Computed values

formula  space group  theory  remark  result  experimental value
Ge2 Mn2 Sm1  I4/mmm  DFT-r2SCAN  4f moments left out  largest atomic moment 3.61 μB; magnetisation 0.00 T; size of the spin polarisation at Fermi level 0.00 %; lead of parallel spins over the best other order -67 meV per magnetic atom  saturation moment per atom = 0.74 μB (tetragonal ThCr2Si2-type, FM-2, single crystal, 2 K, vibrating sample magnetometry)
CrBiCa$_2$O$_6$  Cmc2$_1$  r2SCAN+U  the magnetic order is undecided  largest atomic moment 0.80 μB; magnetisation 0.08 T; lead of parallel spins over the best other order 0.0 meV per magnetic atom  -
WFe$_2$O$_6$  P4$_2$/mnm  DFT-HSE06  -  largest atomic moment 4.03 μB; magnetisation 0.00 T; lead of parallel spins over the best other order -89 meV per magnetic atom  -
ordered GdI$_{0.5}$Cl$_{2.5}$  Pm  DFT-r2SCAN  the magnetic order is undecided  largest atomic moment 6.98 μB; magnetisation 0.70 T; lead of parallel spins over the best other order 0.0 meV per magnetic atom  -
Ga$_4$Co$_9$Nd  I4/mcm  DFT-r2SCAN  4f moments left out; the magnetic order is undecided  largest atomic moment 1.93 μB; magnetisation 0.86 T; size of the spin polarisation at Fermi level 39 %; lead of parallel spins over the best other order 2 meV per magnetic atom  -
mariinskite (Cr$_2$BeO$_4$)  -  r2SCAN+U  -  largest atomic moment 2.46 μB; magnetisation 0.00 T; lead of parallel spins over the best other order -13 meV per magnetic atom  ordered moment = 2.8 μB (olivine, for Cr, Cr II site, neutron diffraction)
Ga$_{26}$ZrAs$_{27}$  F-43m  DFT-r2SCAN  the magnetic order is undecided  largest atomic moment 0.41 μB; magnetisation 0.01 T; size of the spin polarisation at Fermi level 95 %; lead of parallel spins over the best other order 0.0 meV per magnetic atom  -
Fe$_8$MgCa$_4$O$_{17}$  P1  r2SCAN+U+rVV10  the magnetic order is undecided  largest atomic moment 3.96 μB; magnetisation 0.33 T; lead of parallel spins over the best other order -139 meV per magnetic atom  -
BiI3-type VBr$_3$  -  r2SCAN+rVV10  the magnetic order is undecided  largest atomic moment 1.82 μB; magnetisation 0.00 T; lead of parallel spins over the best other order -1 meV per magnetic atom  -
RuNiNd  Imma  DFT-r2SCAN  4f moments left out; the magnetic order is undecided  largest atomic moment 0.17 μB; magnetisation 0.04 T; size of the spin polarisation at Fermi level 11 %; lead of parallel spins over the best other order 2 meV per magnetic atom  -
Al$_6$FeSi$_2$  P-62m  DFT-r2SCAN  -  largest atomic moment 1.00 μB; magnetisation 0.00 T; size of the spin polarisation at Fermi level 0.00 %; lead of parallel spins over the best other order -13 meV per magnetic atom  -
Ag$_8$PdB$_7$C$_{32}$N$_{32}$  P1  DFT-r2SCAN  the magnetic order is undecided  largest atomic moment 0.32 μB; magnetisation 0.01 T; lead of parallel spins over the best other order 0.0 meV per magnetic atom  -
Cr$_2$NiSe$_4$  Fd-3m  DFT-r2SCAN  -  largest atomic moment 2.86 μB; magnetisation 0.36 T; size of the spin polarisation at Fermi level 79 %  -
Co$_2$Rb$_6$O$_7$  P2$_1$/c  r2SCAN+U  -  largest atomic moment 2.91 μB; magnetisation 0.00 T; lead of parallel spins over the best other order -150 meV per magnetic atom  -
Fe$_2$ZnO$_4$  Imma  r2SCAN+U  -  largest atomic moment 3.96 μB; magnetisation 0.00 T; lead of parallel spins over the best other order -200 meV per magnetic atom  Fe2ZnO4 (spinel): saturation magnetisation = 0.289 T (film, nanostructure, 300 K, as-sputtered, nanocrystalline, partly amorphous, cation-disordered, field in plane); Fe2ZnO4 (spinel, Fd-3m): ordered moment = 4 μB (for Fe, extrapolated to 0 K)
Cu$_3$YSr$_2$O$_7$  Pmmm  r2SCAN+rVV10  -  largest atomic moment 0.37 μB; magnetisation 0.00 T; size of the spin polarisation at Fermi level 0.00 %; lead of parallel spins over the best other order -17 meV per magnetic atom  -
In$_2$CdCo  P4$_2$/mnm  r2SCAN+rVV10  the magnetic order is undecided  largest atomic moment 0.57 μB; magnetisation 0.00 T; size of the spin polarisation at Fermi level 0.00 %; lead of parallel spins over the best other order -2 meV per magnetic atom  -
MoV$_2$Ti  Immm  DFT-r2SCAN  -  largest atomic moment 0.65 μB; magnetisation 0.00 T; size of the spin polarisation at Fermi level 0.00 %; lead of parallel spins over the best other order -7 meV per magnetic atom  -
VBe$_{15}$S$_{16}$  R3m  DFT-r2SCAN  the magnetic order is undecided  largest atomic moment 2.19 μB; magnetisation 0.07 T; lead of parallel spins over the best other order 0.0 meV per magnetic atom  -
CoZrGe  Pnma  DFT-r2SCAN  -  largest atomic moment 1.19 μB; magnetisation 0.00 T; size of the spin polarisation at Fermi level 0.00 %; lead of parallel spins over the best other order -11 meV per magnetic atom  -
CoK$_2$O$_2$  P2$_1$/c  r2SCAN+U  -  largest atomic moment 2.29 μB; magnetisation 0.00 T; lead of parallel spins over the best other order -53 meV per magnetic atom  -
Zn$_5$Rh$_6$Mn  Cmmm  DFT-r2SCAN  -  largest atomic moment 3.62 μB; magnetisation 0.00 T; size of the spin polarisation at Fermi level 0.00 %; lead of parallel spins over the best other order -51 meV per magnetic atom  -
CuNi$_{12}$Ge$_3$  P4/mmm  DFT-r2SCAN  the magnetic order is undecided  largest atomic moment 0.67 μB; magnetisation 0.22 T; size of the spin polarisation at Fermi level 68 %; lead of parallel spins over the best other order 2 meV per magnetic atom  -
AlFe$_2$  C2/m  DFT-r2SCAN  -  largest atomic moment 2.66 μB; magnetisation 1.55 T; size of the spin polarisation at Fermi level 21 %; lead of parallel spins over the best other order 62 meV per magnetic atom  -
OsAl$_7$Y$_{24}$O$_{48}$  Cm  DFT-r2SCAN  the magnetic order is undecided  largest atomic moment 0.29 μB; magnetisation 0.01 T  -
Li2NiSnO4  I-4m2  DFT-r2SCAN  -  largest atomic moment 1.60 μB; magnetisation 0.00 T; lead of parallel spins over the best other order -110 meV per magnetic atom  -
Cu$_3$Ni$_4$  I4/mmm  DFT-r2SCAN  the magnetic order is undecided  largest atomic moment 0.72 μB; magnetisation 0.00 T; size of the spin polarisation at Fermi level 0.00 %; lead of parallel spins over the best other order -3 meV per magnetic atom  -
V3Te4Se2  C2/m  r2SCAN+rVV10  the magnetic order is undecided  largest atomic moment 1.72 μB; magnetisation 0.24 T; size of the spin polarisation at Fermi level 31 %; lead of parallel spins over the best other order 3 meV per magnetic atom  -
PdSbO$_4$  Cmmm  DFT-r2SCAN  -  largest atomic moment 0.49 μB; magnetisation 0.00 T; size of the spin polarisation at Fermi level 0.00 %; lead of parallel spins over the best other order -18 meV per magnetic atom  -
LiMnW2O8  C2/c  r2SCAN+U  -  largest atomic moment 3.37 μB; magnetisation 0.36 T; lead of parallel spins over the best other order 2 meV per magnetic atom  -
Nb$_7$FeLi$_{24}$O$_{32}$  R3m  HSEsol  the magnetic order is undecided  largest atomic moment 2.44 μB; magnetisation 0.06 T  -
Zn4Cr3P8O28Te  P1  r2SCAN+U  the magnetic order is undecided  largest atomic moment 3.07 μB; magnetisation 0.09 T; lead of parallel spins over the best other order 0.0 meV per magnetic atom  -